Simulation summary

Compound	Space group	Case	Functional	Cell volume per atom [Å3/atom]	observed
H4S2Zr5	I4/mmm	-	DFT (r2SCAN)	13.9	-
Nb3Pd2S4Se2	R3m	nonmagnetic calculation	DFT (r2SCAN)	18.9	-
BiF2InO2	P2/c	-	r2SCAN+rVV10	14.0	-
HoIO	P4/nmm	-	DFT (r2SCAN)	24.2	-
IrO3	Im-3	-	DFT (r2SCAN)	16.4	-
cuprostibite (Cu2Sb)	-	-	DFT (r2SCAN)	16.1	volume = 16.28 Å³/atom (diffraction)
Ba2Zr3Ir7Pt2Al5	P4mm	-	DFT (r2SCAN)	18.8	-
N3Nb2	Ia-3	-	DFT (r2SCAN)	11.7	-
Sr3Pt2Sb2I	R-3m	-	r2SCAN+rVV10	29.9	-
Ti35N36	P3m1	-	DFT (r2SCAN)	9.5	-
Li2O4S	Fd-3m	-	DFT (r2SCAN)	8.8	Li2O4S (P21/c): volume = 11.70 Å³/atom (diffraction)
CNbTa	Pnma	-	DFT (r2SCAN)	13.9	-
Bi2Ge15Mo2Si15Sn30	P1	-	DFT (r2SCAN)	28.5	-
Al8CaCo4La3	Cmcm	-	DFT (r2SCAN)	18.9	-
NaNi2Ge2	I4/mmm	-	DFT (r2SCAN)	15.8	-
Ba10Ga4O	I222	-	r2SCAN+rVV10	39.6	-
KNi2P4	I4/mmm	-	DFT (PBEsol)	16.8	-
Cd4SSeTe2	Pc	-	r2SCAN+rVV10	30.4	-
LiAl3As2S2	Pmc21	-	r2SCAN+rVV10	21.3	-
Gd3Mg2NO11Si3	F222	-	DFT (r2SCAN)	11.3	-
B2N2SnZr4	P-6m2	-	DFT (r2SCAN)	13.7	-
Os3Ru	P6_3/mmc	-	revTPSS	13.8	-
Al2B6MgO18Sr5	R-3	-	DFT (r2SCAN)	10.9	-
Ca2Sb6Th3Y	C2/m	-	DFT (r2SCAN)	32.2	-
InTaW2	P4/nmm	-	r2SCAN+rVV10	18.3	-
Au2CuTi3	Pmma	-	DFT (r2SCAN)	16.0	-
CoPd2	P4/nmm	-	DFT (r2SCAN)	13.7	-
GeLa3NaTe3	I4_132	-	r2SCAN+rVV10	33.1	-
Al5GaSb6	P31m	-	DFT (r2SCAN)	29.4	-
Rb2BaCu4O8	C2/m	-	DFT (r2SCAN)	16.9	-
BCuS2	P2_1	-	DFT (r2SCAN)	14.1	-
LiV4Zn3	C2/m	-	DFT (r2SCAN)	13.4	-